DFT (PBEsol) run on GaInB2As4 (No. 1) finished: V/N = 19.0 Å³/atom
MACE-MPA-0 (machine-learned potential) run on Hg3Mg3Se2Te4 (No. 156) finished: lowest zone-centre optic mode frequency (negative when imaginary) = 17.71 cm^-1
r2SCAN+SOC run on NiVNb2 (No. 40), -1.6% [010] uniaxial strain finished: electronic density of states near the Fermi level (within about 0.2 eV) = 1.272 states/eV per atom
DFT (PBEsol) run on Zr3GeP (No. 63) finished: formation energy from the elements = -1.04 eV/atom
DFT (PBEsol) run on Bi3InAg2 (No. 38) finished: V/N = 25.5 Å³/atom
hybrid DFT (HSE06) run on Zr3VSe8 (R-3m) finished: calculated band gap = 0.00 eV
SevenNet-0 (machine-learned potential) run on CdLi2Ge (No. 225) finished: C11 = 41.12 GPa, C12 = 45.78 GPa, C44 = 24.65 GPa
SevenNet-0 (machine-learned potential) run on RuInO3 (No. 62) finished: Hill shear modulus = 32.78 GPa, Hill-averaged Young's modulus = 91.91 GPa, polycrystalline Poisson's ratio ν (Hill average) = 0.402, polycrystalline longitudinal elastic wave velocity vl = 5.152 km/s, transverse wave speed cT in a polycrystalline solid = 2.086 km/s, Debye temperature ΘD from the average sound velocity = 310.4 K
DFT (LDA) run on ilmenite cadmium metastannate finished: calculated band gap = 1.13 eV; vs experiment: band gap = 3.07 eV (ilmenite)
HSEsol run on dicalcium stannate (Ca2SnO4) (No. 55), ε_biax = +3% in the (010) plane, all other strains zero finished: calculated band gap = 4.00 eV; vs experiment: unstrained Ca2SnO4 (Pbam): band gap = 5.05 eV
hybrid DFT (HSE06) run on Ga4Pt6CaSr (No. 191) finished: V/N = 18.1 Å³/atom
PET-OMat-S (machine-learned potential) run on hexagonal chromium heminitride, +2% [1-100] uniaxial strain finished: V/N = 9.7 Å³/atom; vs experiment: unstrained Cr2N (P-31m): volume = 9.97 Å³/atom (diffraction)